Calculated properties

Pt4Ni2CuAgAl8 (Imm2), (001) in-plane biaxial strain of +1%
functional: PBE
mean atomic volume: 14.2 A^3/atom

CdZnSn2O6 (R3)
functional: PBE
reciprocal of the direction-averaged inverse hole effective mass: 2.699 mₑ

ordered Mg0.5Zn0.5O (P3m1), (0001) in-plane biaxial strain of -2.4%
functional: HSE06@PBE
calculated VBM–CBM gap: 3.11 eV
measured: Mg0.5Zn0.5O (alloy): band gap = 4.5 eV (film)

GaAlSb2 (R3m)
functional: PET-OMat-S (machine-learned potential)
bulk modulus: 48 GPa

Ga8P3As3Sb2 (Pm)
functional: GLLB-SC
calculated Eg (direct): 0.462 eV

rutile (TiO2)
functional: PBE+U
calculated VBM–CBM gap: 2.27 eV
measured: band gap = 3.0 eV (rutile)

Ba4Zr3SnO12 (P4/mmm), +2% (001) biaxial strain, out-of-plane dimension fixed
functional: vdW-DF-cx
CBM effective mass: 0.58 mₑ

SrGdAgGe3 (Fddd)
functional: PBE+U
net magnetic moment μ: 0.00 μ_B/atom

Zn3SiO5 (P4/nmm), (001) in-plane biaxial strain of +0.5%
functional: PBE
CBM effective mass: 0.27 mₑ

GaIn5N6 (P3m1), uniaxial strain ∥ [0001]: -2.4%
functional: SevenNet-0 (machine-learned potential)
mean atomic volume: 15.2 A^3/atom

CrCoBr4 (Cmmm), external pressure of 2 GPa
functional: RPBE
calculated VBM–CBM gap: 0.00 eV

Li4MoCrO8 (Amm2)
functional: MACE-MPA-0 (machine-learned potential)
shear modulus (VRH average): 16.40 GPa
Young's modulus E in the Hill approximation: 44.23 GPa
Voigt-Reuss-Hill Poisson ratio ν_VRH: 0.348
longitudinal sound speed in the polycrystalline material: 4.831 km/s
polycrystalline shear wave velocity: 2.330 km/s
elastic-constant Debye temperature TD: 341.3 K

MgZn3S4 (Pm)
functional: r2SCAN
a-axis length: 6.305 Å
length of lattice vector b: 3.851 Å
lattice constant c: 6.688 Å
mass per unit volume: 3.565 g/cc
mean NN distance: 2.343 Å
lattice angle β of the conventional cell: 90.01 degrees

K2PbClF6 (Fm-3m)
functional: LDA
electronic DOS in a window of about ±0.2 eV centered on the Fermi energy: 0.827 states/eV per atom

TiVO4 (P21/c)
functional: r2SCAN
mean atomic volume: 10.1 A^3/atom

BiTaC2 (P3m1)
functional: LDA
remark: doubtful: it includes the strain energy of another functional's geometry
E_f: 0.80 eV per atom

BiSbSe3 (C2)
functional: GLLB-SC
reciprocal of the direction-averaged inverse hole effective mass: 0.516 mₑ

TiWO5 (Pmn21)
functional: PBE
E_f: -2.50 eV per atom

Sc2BiAlO6 (R3), uniaxial [0001] strain of +2%, laterally clamped
functional: WC
strain energy per atom: 3.237 meV/atom
applied uniaxial stress (σ > 0 for tension): 4.251 GPa

MgSnN2 (R3m), in the unit cell of MgGeN2
functional: PBE+D3(BJ)
calculated Eg (direct): 0.235 eV
measured: unstrained MgSnN2 (alloy, Fm-3m): band gap = 2.3 eV

NdGaGe (P-6m2)
functional: PBE
remark: not the ground state
electronic DOS in a window of about ±0.2 eV centered on the Fermi energy: 1.437 states/eV per atom
average band velocity magnitude at EF: 1.910 10⁵ m/s
near-EF spin polarization: 69.26 %
maximum local spin moment: 3.129 μB

RuNiSi2 (P4/mmm)
functional: SevenNet-l3i5 (machine-learned potential)
shear modulus (VRH average): 51.42 GPa
Young's modulus E in the Hill approximation: 144.3 GPa
elastic stiffness coefficient c11: 306.5 GPa
elastic stiffness coefficient c12: 230.8 GPa
elastic stiffness coefficient c13: 217.9 GPa
elastic stiffness coefficient c33: 301.5 GPa

Sr3V2IrO9 (C2/c)
functional: PBE+U
net magnetic moment μ: 0.07 μ_B/atom

Mo3ReS4Se4 (P-6m2)
functional: LDA
remark: doubtful: it includes the strain energy of another functional's geometry
E_f: -0.76 eV per atom